formula & symmetry & experiment & functional & result \\
\hline
C$_{10}$H$_{20}$ClNO$_3$ & Cc & - & r²SCAN+SOC & valence spin splitting 19 meV; conduction spin splitting 0.00 meV \\
Sr$_2$ZnP$_2$ & Cmc2$_1$ & - & r²SCAN+rVV10 & electron mass (along a) 0.17 m_e; electron mass (along c) 0.65 m_e; electron mass (along b) 1.3 m_e \\
LaBiSe & P4/nmm & - & r²SCAN+rVV10 & reflectance (450 nm) 35 %; reflectance (550 nm) 42 %; reflectance (633 nm) 37 %; reflectance (650 nm) 40 % \\
Na3MoN3 & Cc & - & r2SCAN & mean Bader charge (Na) 0.85 e; mean Bader charge (Mo) 2.12 e; mean Bader charge (N) -1.56 e \\
Sr$_2$NiPd$_3$As$_4$ & P-4m2 & - & r2SCAN & colour CIELAB (L*) 75; colour CIELAB (a*) 4; colour CIELAB (b*) 20; colour CIELAB (C*) 20 \\
Ca$_2$NiPtZn & Imm2 & - & r2SCAN & bulk modulus 77 GPa \\
La$_3$NiGa$_3$ & C2/m & - & r2SCAN & mean Bader charge (La) 1.27 e; mean Bader charge (Ni) -0.87 e; mean Bader charge (Ga) -0.97 e \\
NaPu2F9 & Cc & - & r²SCAN+U & energy above hull 0.0 meV/atom; density 6.86 g/cm³ \\
PbFe$_2$PaO$_8$ & I-4m2 & - & r²SCAN+U & net moment 0.01 μB per atom \\
C$_{11}$H$_{12}$OS$_2$ & P-1 & - & r²SCAN+rVV10 & nearest neighbours (H–O) 1.01 Å; nearest neighbours (C–H) 1.08 Å; nearest neighbours (C–O) 1.32 Å; nearest neighbours (C–C) 1.38 Å; nearest neighbours (C–S) 1.68 Å \\
CoFeF$_6$ & P-1 & - & r²SCAN+U & calculated least direct gap 2.32 eV \\
GeSiSe$_3$ & C2/m & - & r²SCAN+rVV10 & mean Bader basin volume (Ge) 22.1 Å³; mean Bader basin volume (Si) 8.9 Å³; mean Bader basin volume (Se) 31.7 Å³ \\
SrPd2F6 & C2/m & - & r²SCAN+rVV10 & electrons per atom (filled shells, Pd 4d) 8.4; band centre from the valence band top (filled shells, Pd 4d) -1.35 eV; electrons per atom (filled shells, F 2p) 5.6; band centre from the valence band top (filled shells, F 2p) -4.21 eV \\
Ca$_2$PuTe$_3$ & Immm & - & r²SCAN+rVV10 & volume 32.1 Å³ per atom \\
ZrTiZnIn & P4mm & - & r2SCAN & unscreened plasma energy of free electrons 3.69 eV; least unscreened plasma energy over polarisations 2.51 eV; lowest plasmon 14.39 eV; sunlight absorbed by an opaque piece 45 %; daylight through a 10 nm film 28 %; width of hyperbolic range 0.00 eV \\
C$_6$H$_3$Cl$_3$O & P2$_1$/c & volume = 13.76 Å³/atom (150 K, diffraction) & r²SCAN+rVV10 & volume 13.2 Å³ per atom \\
NaTcF$_5$ & C2/c & - & r2SCAN & mean Bader charge (Na) 0.92 e; mean Bader charge (Tc) 2.44 e; mean Bader charge (F) -0.67 e \\
LaCuGeF & P4/nmm & - & r2SCAN & interband ε2 (3 eV) 10; interband ε2 (5 eV) 6.2 \\
MnAu$_4$Zn$_3$ & I4/mmm & - & r2SCAN & elastic constant (C11) 189 GPa; elastic constant (C12) 76.7 GPa; elastic constant (C13) 126 GPa; elastic constant (C33) 140 GPa; elastic constant (C44) 54.9 GPa; elastic constant (C66) 4.8 GPa \\
RbMgAuSe$_2$ & Cmme & - & r²SCAN+rVV10 & field gradient Vzz (Rb) 1.30 ×10²¹ V/m²; field gradient's asymmetry (Rb) 0.25; quadrupole coupling size (Rb) 4.20 MHz; highest NQR line (Rb) 2.12 MHz; field gradient Vzz (Mg) 1.33 ×10²¹ V/m²; field gradient's asymmetry (Mg) 0.13 \\
Cu$_2$Fe$_3$V(PO$_4$)$_6$ & P1 & - & r²SCAN+U & mean Bader basin volume (Cu) 10.4 Å³; mean Bader basin volume (Fe) 7.5 Å³; mean Bader basin volume (V) 6.3 Å³; mean Bader basin volume (P) 2.8 Å³; mean Bader basin volume (O) 14.9 Å³ \\
(C$_4$H$_8$O$_2$S$_2$)(C$_4$H$_6$O$_4$) & P-1 & - & r²SCAN+rVV10 & nearest neighbours (H–O) 1.01 Å; nearest neighbours (C–H) 1.09 Å; nearest neighbours (C–O) 1.22 Å; nearest neighbours (O–S) 1.52 Å \\
C$_{10}$H$_6$Cl$_4$CuF$_2$N$_2$ & P-1 & - & r²SCAN+rVV10 & hole mass (at 10° from a) 15 m_e; hole mass (at 10° from the normal to the ac plane) 41 m_e \\
SrAu$_3$Sb$_2$ & P-1 & - & r²SCAN+rVV10 & states at Fermi level with spin-orbit coupling 0.17 per eV per atom \\